ilmenite SnCdO3 ([11-20] axis strained uniaxially by +1.5%) was studied in HSE06 hybrid DFT, where its volume equals 13.0 Å³/atom.
Ga7Ag (space group Fm-3m, cubic) was studied in HSE12, where its calculated band gap equals 0.00 eV.
AlSr2O4 (space group I4/mmm, tetragonal) was studied in SevenNet-0 (machine-learned potential), where its shear modulus (Hill average) equals 46.06 GPa, its Young's modulus (Hill average) equals 122.3 GPa, its elastic constant C11 equals 172.2 GPa, its elastic constant C12 equals 77.95 GPa, its elastic constant C13 equals 95.87 GPa and its elastic constant C33 equals 186.0 GPa.
theta-CuAl2 (space group I4/mcm, tetragonal) was studied in HSE06 hybrid DFT, where its volume equals 14.8 Å³/atom. Experimentally, it has a volume of 14.96 Å³/atom (diffraction).